First-principles data

- HfSSe (#156): rev-vdW-DF2 Hill-averaged shear modulus G_H 27.78 GPa, VRH Young's modulus 67.90 GPa, elastic constant C11 140.4 GPa, elastic constant C12 27.58 GPa, elastic constant C13 11.32 GPa
- Na₄Cr₄PAs₃ (#25): LDA (remark: doubtful: it includes the strain energy of another functional's geometry) formation energy -0.2 eV atom⁻¹
- TiPO₄ (#63), biaxially strained by -0.5% in the (010) plane: PBEsol maximum distance from O to its first-shell neighbors 1.580 Å, perpendicular strain ε_⊥ along the (010) normal 0.447 %
- GeSn₃O₄ (#99), lattice fixed to that of CdSn₃O₄: vdW-DF-cx electron effective mass m* 0.30 m_e
- ScSi₂NbO₈ (#119): MACE-MPA-0+D3(BJ) (machine-learned potential) (remark: without LO-TO splitting) maximum zone-center phonon frequency (no LO-TO splitting) 996 cm^-1
- ScAlN₂ (#156), lattice fixed to that of GaAlN₂: PBE ⟨d_NN⟩ 1.886 Å, ⟨d⟩ from the Sc site to its 4 NNs 1.995 Å
- La₂AuCoSb₄ (#115), biaxially strained by +1.5% in the (001) plane: LDA near-Fermi-level density of states (DOS, window half-width ≈ 0.2 eV) 0.773 states/eV per atom, spin polarization around the Fermi energy -40.32 %, maximum local spin moment 1.185 μB, elastic strain energy 3.190 meV per atom, avg. in-plane stress (+ = tension) 1.302 GPa
- aktashite (Cu₆Hg₃As₄S₁₂), +1.5% strain along [0001], no Poisson relaxation: revPBE+D3(BJ) tension-positive uniaxial stress 1.442 GPa
- MgCd₅Se₃Te₃ (#156): PBEsol hole effective mass m_h* harmonically averaged over directions 0.184 m_e, Hill-averaged shear modulus G_H 13.86 GPa, VRH Young's modulus 37.65 GPa, elastic constant C11 64.67 GPa, elastic constant C12 37.36 GPa
- ZrVC₂ (#12), +0.8% strain applied along the [100] axis: r2SCAN cell parameter a 10.50 Å, lattice parameter b 3.145 Å, unit-cell parameter c 5.423 Å, mass density 6.251 g cm⁻³, ⟨d_NN⟩ 2.180 Å, d_min(C–first shell) 2.154 Å
- TaHfSe4 (P2/m): PBE+D3(BJ) formation energy -1.0 eV atom⁻¹
- In₂Ga₂PAs₂Sb (#25): PET-OMat-S (machine-learned potential) V/N 27 A^3/atom
- Ta₃NbN₄O₄ (#8), biaxially strained by -2% in the (100) plane: PBEsol electron effective mass m* 0.82 m_e
- PtIrAgCu (#156): r2SCAN (remark: doubtful: it includes the strain energy of another functional's geometry) formation energy 0.1 eV atom⁻¹
- V2Pt3SSe9 (P3m1): PBE+D3(BJ) formation energy -0.5 eV atom⁻¹
- Al3P2As (I-4m2): PBE V/N 22 A^3/atom
- CuAu-ordered Ga₂AsSb, -1% strain applied along the [001] axis: PBE V/N 27 A^3/atom
- Eu₃STe₂ (#164): SevenNet-l3i5 (machine-learned potential) V/N 32 A^3/atom
- Al₂Sn (#139): r2SCAN formation energy 0.2 eV atom⁻¹
- Bi₄AsTe₄Cl (#12): PBE+D3(BJ) V/N 31 A^3/atom
- In₃AlN₄ (#156): GFN1-xTB (tight binding) V/N 16 A^3/atom
- Au (#225): PBE near-Fermi-level density of states (DOS, window half-width ≈ 0.2 eV) 0.291 states/eV per atom, mean magnitude of the group velocity on the Fermi surface 13.29 10⁵ m/s
- SnGe₉ (#44), biaxially strained by -3% in the (100) plane: MACE-MPA-0 (machine-learned potential) V/N 24 A^3/atom
- ZrPtSi (Pnma), +3.6% shear strain between [001] and [010]: MACE-MPA-0 (machine-learned potential) lowest Γ-point phonon frequency excluding acoustic modes (imaginary reported as negative) 81.98 cm^-1
- SrHfTe₆, 2D slab: PBE (remark: without LO-TO splitting) maximum zone-center phonon frequency (no LO-TO splitting) 160 cm^-1
- BiSbSe₂Te, 2D slab, uniaxially strained by +4% along a shortest lattice vector: HSE06 (remark: doubtful) ionization energy 6.0 eV
- In₃GaSe₃S (#156), biaxially strained by -0.5% in the (0001) plane: PBE+D3(BJ) hole effective mass m_h* harmonically averaged over directions 0.178 m_e, elastic strain energy 0.393 meV per atom, avg. in-plane stress (+ = tension) -0.430 GPa
- T2-V₅B₂Si, biaxially strained by -1% in the (001) plane: r2SCAN cell parameter a 5.700 Å, unit-cell parameter c 10.77 Å, mass density 5.779 g cm⁻³, ⟨d_NN⟩ 2.164 Å, d_min(V–first shell) 2.216 Å, maximum distance from V to its first-shell neighbors 2.692 Å; vs measured: unstrained V5B2Si (I4/mcm): a = 5.81, c = 10.79 Å (diffraction)
- HfPtS₄ (#10), +1% strain applied along the [100] axis: PBE+D3(BJ) (remark: without LO-TO splitting) maximum zone-center phonon frequency (no LO-TO splitting) 346 cm^-1
- Zr₅CN₄ (#12), biaxially strained by +2% in the (100) plane: r2SCAN maximum distance from C to its first-shell neighbors 2.321 Å, perpendicular strain ε_⊥ along the (100) normal -1.213 %
- Mg₂HfGeO₆ (#146), biaxially strained by +2.25% in the (0001) plane: PBE electron effective mass m* 0.43 m_e
- Ca₂LaTaO₆ (#25): PBE (remark: doubtful: it includes the strain energy of another functional's geometry) formation energy -3.0 eV atom⁻¹